At the mTASK level, ordered Hf0.5Zr0.5O2 (space group P2_1/m) (at the lattice parameters of HfTiO4) shows a calculated minimum direct energy gap of 6.847 eV.
At the GW (G0W0@r2SCAN) level, Rb2NaLiSe2 (space group P-4m2) shows a calculated minimum direct energy gap of 4.146 eV.
According to HSE06+D3, AlSiS3 (space group P-31m) has a calculated minimum direct energy gap of 3.423 eV.
At the vdW-DF3-opt2 level, rhombohedral barium metatitanate (+1.5% uniaxial strain parallel to [11-20]) shows a calculated minimum direct energy gap of 2.660 eV. In experiments on unstrained BaTiO3 (tetragonal, P4mm), the smallest direct gap is 3.13 eV (single crystal, 298 K, from k^2 extrapolation, optical absorption edge).
According to ωB97X, GaAl2As2Sb (space group Cm) has a calculated minimum direct energy gap of 5.904 eV.
According to TM, Li2SnF6 (lithium hexafluorostannate) (space group P-31m) (at the lattice parameters of Li2PbF6) has a calculated minimum direct energy gap of 5.201 eV.
At the HSE06+D3(BJ) level, TiS3 (titanium trisulphide) (space group Cmcm) ((010) in-plane biaxial strain of +1.5%, no out-of-plane cell relaxation) shows a calculated minimum direct energy gap of 1.004 eV, a strain energy of 3.622 meV per atom and a ⟨σ∥⟩ (tension positive) of 2.640 GPa. When unstrained TiS3 (P21/m) is measured, the band gap is 1.0 eV.
At the GLLB-SC level, ordered CdS0.5Se0.5 (space group P-4m2) (biaxial ε∥ = +4.5%, (110) plane) shows a calculated minimum direct energy gap of 1.438 eV.
According to LC-ωPBE, SiBiTe3 (space group P-31m) has a calculated minimum direct energy gap of 5.376 eV. In experiments on SiBiTe3 (R-3), the band gap is 0.25 eV (infrared absorption edge).
At the r²SCAN level, In2Al4P3As3 (space group P3m1) shows a calculated minimum direct energy gap of 1.420 eV.
According to evGW0@r2SCAN, B2NP (space group P-4m2) ((110) in-plane biaxial strain of +3%, no out-of-plane cell relaxation) has a calculated minimum direct energy gap of 2.482 eV.
According to RS-DDH, CsKSn2O3 (space group C2) has a calculated minimum direct energy gap of 2.728 eV.
According to GGA-PBEsol, InNbO4 (indium orthoniobate) (space group Pnc2) (biaxial ε∥ = -1.2%, (001) plane) has a calculated minimum direct energy gap of 3.449 eV.
According to WC, B2NSb (space group I-42d) has a calculated minimum direct energy gap of 1.649 eV.
According to HSE, ordered CdS0.2Se0.6Te0.2 (space group Imm2) has a calculated minimum direct energy gap of 1.356 eV.
At the r2SCAN0 level, AgZn3InTe5 (space group P1) shows a calculated minimum direct energy gap of 2.641 eV.
According to revPBE0, CsCN (caesium cyanide) (space group Pmmn) has a calculated minimum direct energy gap of 7.733 eV.
According to HSE, Nowotny–Juza lithium zinc phosphide (pressurized to 3 GPa) has a calculated minimum direct energy gap of 2.759 eV.
According to HSE, ordered Ga0.25Al0.75N (space group C2/m) (biaxial ε∥ = -3%, (001) plane) has a calculated minimum direct energy gap of 5.516 eV. Measurements on Ga0.25Al0.75N (alloy, wurtzite, P63mc) find a band gap of 5.25 eV (film, 300 K, deep-UV photoluminescence).
At the HSE level, TiSnPtSe6 (space group P312) (pressurized to 1.5 GPa) shows a calculated minimum direct energy gap of 0.842 eV.
According to CAM-B3LYP, GaAl2Sb3 (space group C222_1) has a calculated minimum direct energy gap of 3.792 eV.
According to HSE, AuMg2GaO4 (space group I-42m) has a calculated minimum direct energy gap of 1.866 eV.
At the HSE level, BaSc2Te4 (space group Cccm) shows a calculated minimum direct energy gap of 2.362 eV.
At the GW (G0W0@r2SCAN) level, Sr2SiGeO6 (space group P21) (on the lattice of Ba2SiGeO6) shows a calculated minimum direct energy gap of 6.258 eV.